Q: What does GFN1-xTB (tight binding) give for CV2 (P-3m1) (+3% uniaxial strain along [0001])?
A: The average volume per atom is 10.9 Å^3/atom.
When unstrained CV2 (Pbcn) is measured, the volume is 10.99 Å³/atom (diffraction).

Task: estimate the PBEsol result for MnNi2Al3 (P4/mmm, #123).
Answer: elastic stiffness coefficient c13 142.4 GPa, elastic stiffness coefficient c33 182.5 GPa, elastic stiffness coefficient c44 133.7 GPa, maximum local spin moment 2.093 μ_B, Hill-averaged Poisson ratio 0.287 and v_L (polycrystal) 6.792 km s⁻¹

Q: What does r2SCAN give for Ga5P3As2 (I-4m2, #119)?
A: The ΔH_f is -0.49 eV per atom.

Task: estimate the rev-vdW-DF2 result for CaNa2S2 (P-3m1, #164).
Answer: electron band mass 0.28 m₀

Task: estimate the r2SCAN result for LiBSiS4 (I-4, #82).
Answer: a-axis length 5.492 Å, c-axis lattice parameter 8.488 Å, density ρ 2.258 g/cm3 and average nearest-neighbour interatomic distance 2.034 Å

Q: What does HSE06+D3 give for PbBrI (R-3m, #166) (under biaxial strain of +1% in the (0001) plane)?
A: The relative change in the (0001) interplanar spacing is -1.015 %.

Task: estimate the PET-OMat-S (machine-learned potential) result for Ge5SiN8 (F-43m, #216) (under biaxial strain of -1.5% in the (111) plane).
Answer: strain energy E_s 8.331 meV/atom and mean in-plane stress σ_∥ (positive = tensile) -9.266 GPa

Task: estimate the r2SCAN result for SrAu4In (F-43m, #216).
Answer: density ρ 12.86 g/cm3, average nearest-neighbour interatomic distance 2.984 Å, a-axis length 7.997 Å and average Au-site bond length (6 nearest neighbors) 2.828 Å

Task: estimate the r2SCAN result for ScPb (Cmcm, #63).
Answer: density ρ 8.319 g/cm3, average nearest-neighbour interatomic distance 2.981 Å, a-axis length 4.256 Å, cell length b 11.11 Å, c-axis lattice parameter 4.257 Å and average Pb-site bond length (2 nearest neighbors) 2.998 Å

Task: estimate the PET-OMat-S (machine-learned potential) result for RbCsMgBr2Cl2 (I4mm, #107).
Answer: shear modulus (VRH average) 7.78 GPa, VRH-averaged elastic modulus E 19.99 GPa, elastic stiffness coefficient c11 31.34 GPa, elastic stiffness coefficient c12 12.25 GPa, elastic stiffness coefficient c13 7.76 GPa and elastic stiffness coefficient c33 23.43 GPa

Task: estimate the r2SCAN result for V8Pd (I4/mmm, #139) (at 3 gigapascals).
Answer: a-axis length 8.846 Å, c-axis lattice parameter 3.034 Å, density ρ 7.190 g/cm3, average nearest-neighbour interatomic distance 2.535 Å, smallest first-neighbour distance of palladium 2.631 Å and longest Pd bond length in the first coordination shell 3.034 Å

Q: What does r2SCAN give for SrAl2Zn2Ga2 (R-3m) (on the lattice of SrMg2Zn2Ga2)?
A: The average DOS within approximately ±0.2 eV of the Fermi level is 0.301 states/eV per atom.